compound, symmetry, case, method, mean atomic volume [Å³ per atom], measured
Bi6Te5Se, P3m1, -, GFN1-xTB (tight binding), 30.1, -
CdSbAlS4, I-4, at a pressure of 1.5 GPa, PBE, 24.7, -
hcp iridium, P6_3/mmc, +1.5% (11-20) biaxial strain, GFN1-xTB (tight binding), 15.7, unstrained Ir (Fm-3m): volume 14.15 Å³/atom (diffraction)
SnGe4Si, P3m1, -, PET-OMat-S (machine-learned potential), 25.2, -
Al2PAs, Cm, -, PBE+D3(BJ), 21.5, -
PdNiSi4, R-3m, -, PBEsol, 14.5, -
Ga3B3N5P, P3m1, -, PBE+D3(BJ), 9.7, -
SrPd2Ge2, I4/mmm, -, PET-OMat-S (machine-learned potential), 20.5, -
TiSiO4 (titanium orthosilicate), Cmmm, +1.6% [100] uniaxial strain, PBE, 9.5, -
Ga5AlPAs5, P3m1, +1% [1-100] uniaxial strain, SevenNet-0 (machine-learned potential), 23.3, -
Ga2PAs, Pmn21, -, LDA, 20.8, -
Mn6O, P-31m, -, PBEsol, 9.8, -